First-principles data

MACE-MPA-0 (machine-learned potential) gives Ta5NbN3 (Cm) (under biaxial strain of +1% in the (001) plane) an average volume per atom of 13.7 A^3/atom.
DFT (LDA) predicts that NaI (Fm-3m) (at 2 GPa) has an average volume per atom of 28.3 A^3/atom. Experimentally, NaI (Fm-3m) at ambient pressure has a volume of 33.90 Å³/atom (diffraction).
rev-vdW-DF2 predicts that TiTa (R-3m) has an average volume per atom of 17.8 A^3/atom.
DFT (PBEsol) predicts that Pt3Fe (Cmmm) (under biaxial strain of +3% in the (001) plane) has an average volume per atom of 14.9 A^3/atom. Experimentally, unstrained Pt3Fe (Pm-3m) has a volume of 14.42 Å³/atom (diffraction).